At the MS2 level, CrCl3 [C2/m] shows a unit-cell edge length a of 6.014 angstrom, a unit cell dimension b of 10.416 angstrom, a c-axis length of 6.512 angstrom and an angle β between lattice vectors a and c of 107.08 °. As measured, CrCl3 (C2/m) has a = 5.958, b = 10.333, c = 6.11 Å (powder X-ray diffraction with Si standard, on the paper's own axes).
According to DFT-r2SCAN, chalcopyrite ZnSnAs$_2$ has a longitudinal wave velocity v$_l$ of 4.47 km s⁻¹, a transverse sound velocity v$_t$ of 2.54 km s⁻¹ and a θ$_D$ of 284 K. Experimentally, it has a transverse speed of sound of 2.49 km/s and a Debye temperature of 271 K (chalcopyrite, calorimetric, 0 K value, low-temperature specific heat).
According to r2SCAN0, zircon-type LuPO$_4$ [I4$_1$/amd] has an orientation-averaged shear modulus G of 78.1 GPa, an effective isotropic Young modulus Y of 203 GPa, a polycrystalline Poisson's ratio ν of 0.299, an elastic constant C$_{11}$ of 316 GPa, an elastic constant C$_{12}$ of 33.6 GPa and an elastic constant C$_{13}$ of 110 GPa. Experiment gives it a shear modulus of 73.3 GPa (Hill average of elastic constants measured by Brillouin scattering), a Young's modulus of 192.1 GPa (Hill average of elastic constants measured by Brillouin scattering), a Poisson's ratio of 0.31 (Hill average of elastic constants measured by Brillouin scattering), a C11 of 320 GPa (Brillouin scattering), a C12 of 36 GPa (Brillouin scattering) and a C13 of 115 GPa (Brillouin scattering).
According to G0W0@PBE, NbS2Cl2 [C2/m] (on the r2SCAN+rVV10 structure) has a calculated direct band gap of 2.62 eV.
According to revPBE+D3, 3C-SiC [F$\bar{4}$3m] has an orientation-averaged shear modulus G of 192 GPa, an effective isotropic Young modulus Y of 449 GPa, a polycrystalline Poisson's ratio ν of 0.168, an elastic constant C$_{11}$ of 396 GPa, an elastic constant C$_{12}$ of 140 GPa and an elastic constant C$_{13}$ of 140 GPa. When SiC (F-43m) is measured, the shear modulus is 191 GPa (β), the Young's modulus is 440 GPa (3C), the Poisson's ratio is 0.16 (β, cubic, polycrystal, CVD material), the C11 is 399 GPa (3C, Brillouin spectroscopy) and the C12 is 142 GPa (zinc blende (3C, beta), quoted earlier experiment).
According to CAM-B3LYP, Nb3Se5Cl7 [P21/m] (on the r2SCAN+rVV10 structure) has a calculated band-gap energy of 4.95 eV. In experiments on Nb3Se5Cl7 (P21/m), the band gap is 1.49 eV (monoclinic, 300 K).
According to optB86b-vdW, face-centered cubic Ni has a site-resolved spin magnetic moment of Ni of 0.68 μB. Experiment gives Ni (Fm-3m) an ordered moment of 0.62 μB (for Ni, neutron scattering).
According to revPBE+D3, Rb$_2$ZrF$_6$ [P$\bar{3}$m1] has a highest zone-centre mode frequency (LO/TO splitting included) of 552 1/cm.
At the r2SCAN+D4 level, NbRh$_3$ [Pm$\bar{3}$m] shows a formation energy per atom of -0.57 eV/atom.
At the B3LYP level, orthorhombic Ba$_2$SiO$_4$ (structure relaxed at the r²SCAN level) shows a calculated direct band gap of 6.84 eV.
At the B3LYP level, Heusler Co$_2$TiSi shows a formation energy per atom of -0.58 eV/atom. Experiment gives Co2TiSi (Fm-3m) a formation enthalpy of -245.6 kJ/mol (powder, 298 K, high-temperature direct synthesis calorimetry).
According to DD-RSH-CAM with spin-orbit coupling, alpha-NaFeO2-type KBiSe$_2$ (structure from r2SCAN with the rVV10 vdW correction) has a calculated direct band gap of 1.70 eV. In experiments on KBiSe2 (alloy, Fm-3m), the band gap is 0.84 eV (diffuse reflectance).
At the DFT (LDA) level, zincochromite (ZnCr$_2$O$_4$) shows a unit-cell edge length a of 8.163 angstrom. In the lab, it shows a = 8.352 Å (zincochromite, spinel type).
At the PBE+U level, pyrophanite (MnTiO$_3$) shows a site-resolved spin magnetic moment of Mn of 4.18 μB. In the lab, MnTiO3 (R-3) shows an ordered moment of 4.55 μB (for Mn, at 4.2 K, by neutron diffraction).
At the revPBE+D3 level, inverse spinel Fe$_2$TiO$_4$ [Imma] (remark: D3 may have made this false) shows a unit-cell edge length a of 5.810 angstrom, a unit cell dimension b of 5.988 angstrom and a c-axis length of 8.533 angstrom.
At the BLYP level, La3Si2 [P4/mbm] shows an average volume per atom of 29.6 Å3/atom.
According to DFT-PBEsol, MoPt [Pmma] has an average volume per atom of 14.9 Å3/atom.
According to DFT-PBEsol, Sr [Fm-3m] has a longitudinal wave velocity v$_l$ of 2.82 km s⁻¹, a transverse sound velocity v$_t$ of 1.61 km s⁻¹ and a θ$_D$ of 132 K. As measured, it has a longitudinal speed of sound of 2780 m/s (293 K), a transverse speed of sound of 1520 m/s and a Debye temperature of 148 K (calorimetric, low temperature).
According to PBE+D3, Fe$_4$O$_5$ [Cmcm] (remark: D3 may have made this false) has a formation energy per atom of -1.12 eV/atom.
At the HSEsol level, CaCl2-type CaBr2 [Pnnm] shows a calculated band-gap energy of 5.84 eV.
At the rVV10 level, c-BN shows an elastic constant C$_{33}$ of 770 GPa, an elastic constant C$_{44}$ of 427 GPa and an elastic constant C$_{66}$ of 427 GPa. As measured, it has a C44 of 480 GPa (cubic).
At the r2SCANh level, wurtzite GaN shows a calculated band-gap energy of 3.13 eV. As measured, it has a band gap of 3.5 eV (hexagonal, 0 K).
According to G0W0@HSE06, ZnAs$_2$ [P2$_1$/c] (structure relaxed at the r²SCAN level) has a calculated direct band gap of 1.18 eV. When it is measured, the band gap is 1.05 eV (monoclinic, exciton optical spectroscopy).
At the optB88-vdW level, beta-PdH shows a formation energy per atom of -0.01 eV/atom.